Computed values

CdLiO2Rb in C2/m, +2% biaxial strain in the (001) plane
functional: HSE06
computed band gap: 2.57 eV

AgAlMg2Te4 in I-42m
functional: HSE06
computed band gap: 2.61 eV

CaO2 in Pna21
functional: DSH
computed band gap: 8.20 eV

Cu2SnCl6 in R3, -3% biaxial strain in the (0001) plane
functional: PBEsol
computed band gap: 0.77 eV

CsHSn in Ama2
functional: r²SCAN0
computed band gap: 1.87 eV

F6K2Zr in P-31m
functional: GW (G0W0@r²SCAN)
computed band gap: 11.20 eV

CaHfNa2Te4 in P2/m, -0.8% biaxial strain in the (001) plane
functional: HSE06
computed band gap: 0.82 eV

NbZn6Sn in P4/mmm, on the lattice of NbPd6Sn
functional: HSE06
computed band gap: 0.00 eV

Li2Te in P4/nmm
functional: DD-RSH-CAM
computed band gap: 3.04 eV

F6NiRh in R-3, -2.4% biaxial strain in the (0001) plane
functional: PBEsol+SOC
computed band gap: 0.00 eV

diamond cubic Sn, +1.5% biaxial strain in the (001) plane
functional: PBEsol
computed band gap: 0.00 eV
observed: unstrained Sn (α, Fd-3m): band gap 0.0 eV (300 K)

Be2P4SiSn in I-4, +2% biaxial strain in the (001) plane
functional: HSE06
computed band gap: 1.77 eV

NbVW in P-3m1, +1.8% shear strain between [0001] and [1-100]
functional: HSE06
computed band gap: 0.00 eV

Cs6OTe2 in P-3m1
functional: SOGGA11-X
computed band gap: 3.72 eV

BaSn2O3 in C2/c
functional: DD-RSH-CAM
computed band gap: 2.10 eV

B3 OZn
functional: HSE06
computed band gap: 2.38 eV
observed: band gap 3.27 eV (zinc blende)

CaHg3La2 in P4/mmm
functional: HSEsol
computed band gap: 0.00 eV

Cu2GaScTe4 in I-4
functional: WC
computed band gap: 0.72 eV

NbTa3W2 in Cmm2
functional: LDA
computed band gap: 0.00 eV

Al2Ca2Se5 in P-3m1, +1.5% biaxial strain in the (0001) plane, other dimensions held
functional: r²SCAN+D3(BJ)
computed band gap: 1.25 eV

HfNb3 in P4/mmm
functional: optB88-vdW
computed band gap: 0.00 eV

CrPb3SeTe3 in R3m
functional: HSE06
remark: doubtful: the run may have ended in a false, metastable or unconverged electronic or spin state
computed band gap: 0.00 eV

RbScTe2 in P63/mmc
functional: HSE06
computed band gap: 1.68 eV

Pb3S2Se2Sn in Cmmm
functional: optPBE-vdW
remark: doubtful: the gap is so narrow that the bands may be crossed or inverted
computed band gap: 0.08 eV

CdMg3Te4 in Pmm2
functional: HSE06
computed band gap: 2.72 eV
observed: CdMg3Te4 (alloy, F-43m): band gap 2.8 eV (film)

AgLaMgY in P4mm
functional: HSE06
computed band gap: 0.00 eV

MgZr2N in R-3m
functional: PBEsol
computed band gap: 0.00 eV

AlBP2 in P-4m2, -0.5% biaxial strain in the (001) plane
functional: B3LYP
computed band gap: 2.01 eV

Mg2SiO4 in P-3m1, +3.6% uniaxial strain along [11-20]
functional: r²SCANh
computed band gap: 6.39 eV
observed: unstrained Mg2SiO4 (forsterite, Pnma): optical gap 7.5 eV (single crystal, onset of absorption, possibly excitonic, band gap may be higher, optical transmission)

AlInGa2N2As2 in Pm, +1.5% biaxial strain in the (001) plane
functional: HSE06
computed band gap: 0.53 eV

AsBaBrSr in R3m
functional: LDA
computed band gap: 1.29 eV

AgLaMo2O8 in I-4, at 15 GPa
functional: MS1
computed band gap: 2.11 eV